{"compound": "Y8ZnP3Te4", "space_group": "R-3m", "system": "neutral Y vacancy (next to 3 P and 3 Te), 32-atom cell", "method": "HSE06", "density of states within about 0.4 eV of the Fermi energy [states/eV per atom]": 0.348}
{"compound": "CdHg3ZnTe5(100) surface", "space_group": "Imm2", "system": "9.1-Å-thick slab", "method": "r²SCAN", "ionisation energy [eV]": 5.20}
{"compound": "Sr2Cu", "system": "(110)-oriented film, thickness ≈ 8 Å", "method": "GGA-PBEsol", "a-axis lattice constant [Å]": 5.359, "lattice parameter b [Å]": 13.84, "avg. NN distance r_NN [Å]": 3.155, "thickness between the outermost atoms [Å]": 5.407}
{"compound": "InAl5P3Sb3", "space_group": "P3m1", "system": "Pb substituting for In, 1 of 4 replaced", "method": "GGA-PBEsol", "remark": "doubtful", "energy of substitution [eV]": 0.64}
{"compound": "In2Te", "system": "(100)-oriented film, thickness ~9 Å, Tl replacing the outermost In atoms", "method": "LDA", "work function [eV]": 3.86}
{"compound": "majindeite (Mg2Mo3O8)", "system": "W substituting for Mo, 1 of 6 replaced", "method": "r²SCAN", "remark": "doubtful: a label or description may not fit the structure that was computed", "density of states within about 0.4 eV of the Fermi energy [states/eV per atom]": 0.040}
{"compound": "NiTaO4(110) surface", "space_group": "I41md", "system": "9.3-Å-thick slab", "method": "GGA-PBEsol", "largest on-site spin moment [μB]": 0.802}
{"compound": "Ru4Ir4Co", "space_group": "I4/mmm", "system": "neutral Ir vacancy, 27-atom supercell, referenced to the pure elements", "method": "PET-OMat-S (machine-learned potential)", "formation energy E_f [eV]": 2.63}
{"compound": "PbCdSnS3", "space_group": "P3m1", "method": "HSE06", "calculated minimum vertical band gap [eV]": 0.933}
{"compound": "Al2TeSe4", "space_group": "I4/m", "method": "LDA", "remark": "doubtful", "CBM effective mass [m₀]": 0.24}
{"compound": "CsGeBrI2", "space_group": "P1", "system": "neutral Cs vacancy, 30-atom supercell", "method": "HSE06", "calculated widest band gap in the vicinity of the Fermi level [eV]": 0.802, "calculated ε(lowest unoccupied) − ε(highest occupied) [eV]": 0.000}
{"compound": "Ti2Nb2CN3", "space_group": "C2/m", "method": "GGA-PBEsol", "density of states within about 0.4 eV of the Fermi energy [states/eV per atom]": 0.365}
{"compound": "Zr4C2SbAs", "space_group": "P-6m2", "method": "r²SCAN", "a-axis lattice constant [Å]": 3.462, "lattice parameter c [Å]": 13.30}
{"compound": "CsCuF3", "space_group": "P4/mbm", "method": "LDA", "remark": "doubtful: it includes the strain energy of another functional's geometry", "heat of formation [eV per atom]": -2.34}
{"compound": "α-Ta(001) surface", "system": "8.2-Å-thick slab", "experiment": "bulk Ta (Im-3m): band gap 0 eV (a metal, no gap)", "method": "HSE06", "calculated E_g [eV]": 0.00}
{"compound": "Ti4CuAl5", "space_group": "P3m1", "system": "neutral Al vacancy (site 5 of 5), 40-atom supercell, referenced to the pure elements", "method": "MACE-MPA-0 (machine-learned potential)", "formation energy E_f [eV]": 2.35}
{"compound": "LiSr2AgO4", "space_group": "P4/mmm", "system": "neutral Li vacancy, 32-atom supercell", "method": "r²SCAN", "average outward relaxation of the first-neighbor shell around the defect [Å]": 0.046, "largest displacement of a host atom [Å]": 0.053}
{"compound": "Mn3Fe2Pd2Ni3", "space_group": "P4mm", "method": "GGA-PBEsol", "bulk elastic modulus [GPa]": 184}
{"compound": "BaZn2Sb2", "space_group": "Pnma", "experiment": "a = 10.539, b = 4.502, c = 11.639 Å (single crystal, single-crystal X-ray diffraction, on the paper's own axes)", "method": "r²SCAN", "a-axis lattice constant [Å]": 10.65, "lattice parameter b [Å]": 4.528, "lattice parameter c [Å]": 11.59}
{"compound": "Sc2Ni3Zn(10-10) surface", "space_group": "P63/mmc", "system": "12.9-Å-thick slab", "method": "optB88-vdW", "density of states within about 0.2 eV of the Fermi energy [states/eV per atom]": 0.693}
{"compound": "SrRh2O6(11-20) surface", "space_group": "P-31m", "system": "5.2-Å-thick slab", "method": "r²SCAN", "calculated E_g [eV]": 0.72}
{"compound": "Zn2Sn2P3Sb", "space_group": "C2", "method": "PBE0", "calculated widest band gap in the vicinity of the Fermi level [eV]": 1.623, "calculated ε(lowest unoccupied) − ε(highest occupied) [eV]": 1.623}
{"compound": "TiTa3Mn8", "space_group": "P3m1", "system": "Zr substituting for Ta (next to 12 Mn, 3 Ta and 1 Ti), 1 in 9", "method": "GGA-PBEsol", "a-axis lattice constant [Å]": 4.740, "lattice parameter c [Å]": 7.796, "⟨d⟩ from the doped site to its 16 NNs [Å]": 2.839, "volumetric strain based on volume per atom [%]": 0.728}
{"compound": "HfGeO4(110) surface", "space_group": "I41/amd", "system": "11.8-Å-thick slab", "method": "HSE06", "E_surf [J m⁻²]": 1.20}